DFT results

r²SCAN+SOC gives the (10-10) surface plane of hexagonal La3Rh2In3 [P-62m] (film thickness 6.6 Å) a workfunction of 3.10 eV.
DFT-PBEsol predicts that the (110) surface plane of CsCl-type SmTl (film thickness 11.0 Å) has an electronic DOS in a window of about ±0.2 eV centered on the Fermi energy of 5.439 states/eV per atom, a spin polarization near E_F of 87.17 % and a largest local magnetic moment (spin contribution) of 5.832 Bohr magnetons.
DFT (LDA) gives tetragonal scandium niobate (ScNbO4) [I4_1/a] (remark: doubtful: it includes the strain energy of another functional's geometry) a formation energy from the elements of -3.48 eV per atom.
DFT (r2SCAN) predicts that a Se dopant on an As site (Se_As) in tetragonal BeZnGe2As4 [I-42m] (substitution level 1/16) (remark: doubtful) has a substitution energy E_sub of 0.02 eV.
DFT (r2SCAN) gives monoclinic Zr3TiCo4Ge4 [Cm] an electronic DOS in a window of about ±0.4 eV centered on the Fermi energy of 0.740 states/eV per atom and a ΔE_mix vs. P63mc TiCoGe and P63mc ZrCoGe of 3.313 meV/atom.
r²SCAN+D3(BJ) gives a neutral La vacancy in LaHCl2 [P63/mmc] (32-atom cell) a net spin magnetisation per cell of 1 Bohr magnetons.
hybrid DFT (HSE06) predicts that a neutral O vacancy (next to 2 B) in Ba2PbB6O12 [R-3] (42-atom cell, from the pure elements) has an energy of formation of 5.60 eV.
DFT (LDA) gives the (001) surface plane of monoclinic Ta2PtPd4 [C2/m] (film thickness 12.6 Å) an electronic DOS in a window of about ±0.2 eV centered on the Fermi energy of 0.568 states/eV per atom.
MACE-MPA-0 (machine-learned potential) predicts that monoclinic Ta2NbCo2Mo4 [C2/m] has a volume per atom of 15.4 Å^3/atom.
DFT-PBEsol predicts that Sn5HgSe6 [C2/m] has a cell parameter a of 7.241 Å, a b-axis length of 12.48 Å, a c-axis lattice parameter of 7.232 Å, a theoretical density of 6.826 g/cc, a mean nearest-neighbour (NN) spacing of 2.943 Å and a lattice parameter β (conventional cell) of 109.3 degrees.
DFT-PBEsol predicts that Ba substituting for Ca in SrCaN4 [C2] (25% Ba) has an electronic DOS in a window of about ±0.4 eV centered on the Fermi energy of 0.454 states/eV per atom.
DFT (r2SCAN) gives monoclinic WHfSiGe3 [C2] an electronic DOS in a window of about ±0.4 eV centered on the Fermi energy of 0.263 states/eV per atom.
DFT (r2SCAN) gives a neutral In vacancy (6-fold site) in In3Sn3Se8 [R-3m] (28-atom cell) an electronic DOS in a window of about ±0.4 eV centered on the Fermi energy of 0.443 states/eV per atom.
SOGGA gives a Cr dopant on a Mo site (Cr_Mo) in γ-molybdenum monocarbide (substitution level 1/18) an electronic DOS in a window of about ±0.4 eV centered on the Fermi energy of 0.245 states/eV per atom.
Experiment gives InAs0.50Sb0.50 (alloy, zinc blende, F-43m) a band gap of 0.11 eV (film, 5 K, magneto-infrared transmission). hybrid DFT (HSE06) predicts that a neutral vacant Sb site (Va_Sb) (site 1 of 2) in triclinic In2AsSb [P1] (32-atom supercell) has a calculated largest energy gap near the Fermi level of 0.226 eV, a calculated E_LUMO − E_HOMO of 0.046 eV, a net spin magnetisation per cell of 1 Bohr magnetons and a largest local magnetic moment (spin contribution) of 0.164 Bohr magnetons.
WC predicts that the (010) surface plane of orthorhombic SnPtS2Te2 [Imm2] (film thickness 7.8 Å) has an electron affinity (EA) of 4.78 eV.
DFT-PBEsol gives an In dopant on a Si site (In_Si) in orthorhombic barium orthosilicate [Pnma] (substitution level 1/4) a net spin magnetisation per cell of 0.999 Bohr magnetons and a largest local magnetic moment (spin contribution) of 0.361 Bohr magnetons.
DFT-PBEsol predicts that the (100) surface plane of tetragonal CaCo2Si2N [I4/mmm] (film thickness 3.7 Å) has an electronic DOS in a window of about ±0.2 eV centered on the Fermi energy of 0.802 states/eV per atom and a largest local magnetic moment (spin contribution) of 0.675 Bohr magnetons.
hybrid DFT (HSE06) gives orthorhombic BaNiGa2 [Cmcm] an electronic DOS in a window of about ±0.2 eV centered on the Fermi energy of 0.464 states/eV per atom.
hybrid DFT (HSE06) gives Ta3O7F [Cmmm] a volume per atom of 12.0 Å^3/atom.
r²SCAN+rVV10 gives a 2D form of trigonal Y2CI2 [P-3m1] (2-layer stack) an electron band mass of 0.35 m0.
hybrid DFT (HSE06) predicts that a neutral C vacancy (site 3 of 6) in Hf3ZrC3N [Cm] (48-atom cell, from the pure elements) (remark: doubtful: it includes the strain energy of another functional's geometry) has an energy of formation of 1.90 eV.
hybrid DFT (HSE06) predicts that spinel cadmium indate has a calculated largest energy gap near the Fermi level of 2.527 eV and a calculated E_LUMO − E_HOMO of 2.527 eV.
DFT-PBEsol predicts that a neutral vacant Gd site (Va_Gd) (8-fold site) in orthorhombic Gd3BiO7 [Cmcm] (44-atom supercell) has a net spin magnetisation per cell of 74 Bohr magnetons and a largest local magnetic moment (spin contribution) of 6.870 Bohr magnetons.